Computed values

formula  symmetry  system  functional  remark  result  experiment
Ag1 Li2 Sn1  F-43m  -  linear response in PBEsol  -  EPC constant λ 0.34  -
Cu1 Mg2 P3 Sr2  P6<sub>3</sub>/mmc  -  r2SCAN meta-GGA  -  net magnetization 0.00 μB per atom  -
Ag1 Cu1 Ho1 In1  P4/nmm  -  r2SCAN meta-GGA  -  volume per atom 19.2 Å^3/atom  -
LiNbMoO6  Pc  -  r2SCAN with independent particles and HSE06's gap, at long wavelengths  -  independent-particle birefringence Δn in the long-wavelength limit 0.121; index of refraction n(λ → ∞) at the independent-particle level 2.27  -
Cl6 Hf1 Li2  C2/m  -  r2SCAN+rVV10  without LO-TO splitting  maximum zone-center phonon frequency (no LO-TO splitting) 332 1/cm  -
As1 Ga3 S3  Pmn2<sub>1</sub>  -  HSE06 hybrid DFT  -  calculated band gap 2.00 eV  -
chalcopyrite BeSiAs<sub>2</sub>  I-42d  -  r2SCAN meta-GGA  -  shear elastic modulus 64 GPa; Young's modulus 153 GPa  -
C3 Pb1 Sc6 Tl2 Y3  C2/m  -  r2SCAN meta-GGA  -  electron–phonon coupling constant times mean square phonon energy 121 meV²; ω<sub>log</sub> (r2SCAN) 25.4 meV  -
Cs1 Cu1 I3 K1  Cmcm  no spin  r2SCAN+rVV10  -  ΔE<sub>f</sub> -1.19 eV per atom  -
Al1 F5 Sn1  Imma  -  r2SCAN+rVV10  -  quadrupolar splitting (QS) of tin-119 3.63 mm/s  -
In1 Li1 Pb2 Se4  C2/m  -  r2SCAN meta-GGA  -  electronic dielectric constant 11.43  -
Pa1 S1  Fm-3m  -  r2SCAN meta-GGA  -  net magnetization 0.35 μB per atom  -
BaZn2  Fd-3m  -  r2SCAN+rVV10  -  net magnetization 0.00 μB per atom  -
double perovskite Sr<sub>2</sub>ZnTeO<sub>6</sub>  I4/m  -  DD-r2SCANH with spin-orbit coupling  -  calculated band gap 4.78 eV  Sr2ZnTeO6 (C2/m): band gap = 4.14 eV (powder, 298 K, diffuse reflectance)
ZnIn2S4  P21/m  -  r2SCAN+rVV10  -  volume per atom 22.9 Å^3/atom  ZnIn2S4 (R3m): volume = 22.65 Å³/atom (diffraction)
Ca1 In2 P2  R-3m  -  HSE06 hybrid DFT  -  calculated min. direct gap 1.17 eV  -
Cu3 K1 S3  P-62m  -  r2SCAN meta-GGA  -  net magnetization 0.00 μB per atom  -
Li3 Pt2  R-3m  -  r2SCAN meta-GGA  -  r2SCAN resistivity of a square wire of width 8 nm at 300 K 7.8 μΩ cm  -
Ru2 Ta1 V1  Fm-3m  -  r2SCAN meta-GGA  -  theoretical density 12.15 g/cm3; cohesive energy of the solid 6.65 eV per atom; D(E<sub>F</sub>) 0.217 per eV per atom  -
ZnIn2Te4  I-4  -  HSE06 hybrid DFT  -  calculated min. direct gap 1.69 eV  smallest direct gap = 1.87 eV (reflectivity)
As2 Ca1 Li2  I4/mmm  -  r2SCAN meta-GGA  -  ΔE<sub>f</sub> -0.94 eV per atom  -
ordered Ge<sub>0.5</sub>Si<sub>0.5</sub>  P6<sub>3</sub>mc  -  r2SCAN meta-GGA  -  ΔE<sub>f</sub> 0.02 eV per atom  -
Ca1 Cl6 Ra2  Immm  -  r2SCAN meta-GGA  -  electronic dielectric constant 2.83  -
N2 Se1 Zr2  P6<sub>3</sub>/mmc  -  r2SCAN meta-GGA  -  theoretical density 6.27 g/cm3; decomposition energy (negative if stable) -155 meV atom⁻¹; cohesive energy of the solid 6.59 eV per atom  -
PdTeO3  C2/m  -  r2SCAN+rVV10  -  lowest zone-centre optical mode frequency 95 1/cm; highest phonon frequency at Γ with the non-analytical term correction 765 1/cm  -
Ba7 Hf1 O21 Sn6  R-3  -  HSE06 hybrid DFT  -  ΔE<sub>f</sub> -2.43 eV per atom  -
LiBeSb  F-43m  -  r2SCAN meta-GGA  -  electron effective mass 0.42 mₑ  -
Hf1 Na1 Te3 Zr1  R3m  -  r2SCAN meta-GGA  -  net magnetization 0.00 μB per atom  -
Cd1 F6 Na2 Zn1  R3  -  r2SCAN meta-GGA  -  theoretical density 4.28 g/cm3; decomposition energy (negative if stable) 24 meV atom⁻¹; cohesive energy of the solid 3.70 eV per atom  -
Cu1 F1 S1 Sr1  Cmme  -  r2SCAN meta-GGA  -  static relative permittivity 13.3  -
MgMnBr5  P1  -  r2SCAN+rVV10  or more  largest principal value of the conduction-band effective mass tensor 50 mₑ  -
H1 Mo1 Nb1 O6  P2<sub>1</sub>  -  DD-r2SCANH with spin-orbit coupling  -  calculated band gap 3.88 eV  -